C6H8KNO4 (C2/c): calculated and measured properties

Volume. Calculations give 9.91 Å³/atom with r2SCAN+rVV10. Experiment gives 10.35 Å³/atom (100 K, diffraction).